r2SCAN meta-GGA gives CaAl2SnO6 (R3) an εs of 11.9.

r2SCAN meta-GGA predicts that Na2MgSnBr6 (R3, rhombohedral) has an εs of 14.1.

r2SCAN meta-GGA predicts that Ca3PbF8 (Pm-3m, cubic) (-0.8% biaxial strain in the (001) plane) has an εs of 9.8.

DFT-LDA predicts that CsCaP (P4/nmm, tetragonal) (at 8 GPa) (remark: doubtful) has an εs of 10.9.

r2SCAN meta-GGA gives PbTi2SnO6 (Amm2, orthorhombic) (+3.6% biaxial strain in the (001) plane, other dimensions held) an εs of 38.8.

In experiments on unstrained AgGaS2 (I-42d), the static permittivity is 8.41 (average over crystal directions). N12 predicts that tetragonal silver gallium sulfide (+1.5% uniaxial strain along [001], other dimensions held) has an εs of 9.5.

r2SCAN meta-GGA predicts that HgZn4S5 (I-4, tetragonal) (+1.6% biaxial strain in the (001) plane, other dimensions held) has an εs of 10.9.

DFT (PBEsol) gives Sr2Ca2SbBiO (I4mm, tetragonal) (-1% uniaxial strain along [001]) (remark: doubtful) an εs of 20.8.

DFT (PBEsol) gives NaRhS2 (P-3m1, trigonal) (-1% uniaxial strain along [11-20]) (remark: doubtful) an εs of 13.9.

Experiment gives BP (zincblende, F-43m) a static permittivity of 11 (300 K). SOGGA11 predicts that wurtzite boron phosphide has an εs of 9.6.

Experiment gives unstrained C (diamond, Fd-3m) a static permittivity of 5.58 (300 K, 0 to 3 kHz). DFT (PBEsol) predicts that C (Fd-3m) (-2.4% uniaxial strain along [111]) has an εs of 5.8.

r2SCAN meta-GGA predicts that RbAuS2 (P4/mbm, tetragonal) has an εs of 8.2.

r2SCAN meta-GGA predicts that Na3LiSr2O4 (Cm, monoclinic) (+1% biaxial strain in the (100) plane) has an εs of 12.7.

DFT (PBEsol) predicts that potassium hexafluorotantalate (Fm-3m, cubic) (on the lattice of RbTaF6) has an εs of 4.3.

DFT (PBEsol) gives Ca4SSe3 (Cmmm) (-3.6% biaxial strain in the (001) plane, other dimensions held) an εs of 11.0.

r2SCAN meta-GGA gives CdMgSSe (P3m1, trigonal) an εs of 7.8.

In the lab, unstrained ZrO2 (tetragonal, P42/nmc) shows a static permittivity of 26 (ceramic, 298 K, at 100 kHz). r²SCAN+D3(BJ) gives tetragonal zirconia (+3% shear strain between [100] and [001]) an εs of 45.4.

DFT (PBEsol) gives Sr2SeH2 (I4/mmm) an εs of 12.7.

r2SCAN meta-GGA predicts that BaSrMgAs2 (Cm, monoclinic) has an εs of 15.2.

r2SCAN meta-GGA predicts that LuSb2O4Cl (P4/mmm, tetragonal) (+1.6% biaxial strain in the (100) plane) has an εs of 43.3.

r2SCAN meta-GGA gives Na2LiAgAu2C6 (C2, monoclinic) an εs of 6.0.

DFT (PBEsol) predicts that TiSi2O6 (P-31m, trigonal) has an εs of 28.5.

r2SCAN meta-GGA gives Rb4SSe (P4/mmm, tetragonal) (-1% biaxial strain in the (001) plane) an εs of 5.7.

DFT (PBEsol) predicts that Sr3CaSe4 (Cmmm) has an εs of 11.9.